- cubic ZnCd$_3$O$_4$ in P$\bar{4}$3m, Cu-for-Zn substitution, substitution level 1/4: DFT-HSE06 calculated largest E$_g$ near the Fermi energy 0.865 eV, calculated energy of the lowest unoccupied state relative to the highest occupied state 0.000 eV, total magnetic moment per cell 1 Bohr magnetons, largest on-site spin moment 0.640 Bohr magnetons [experimental value: undoped ZnCd3O4 (alloy, Fm-3m): optical gap = 2.8 eV]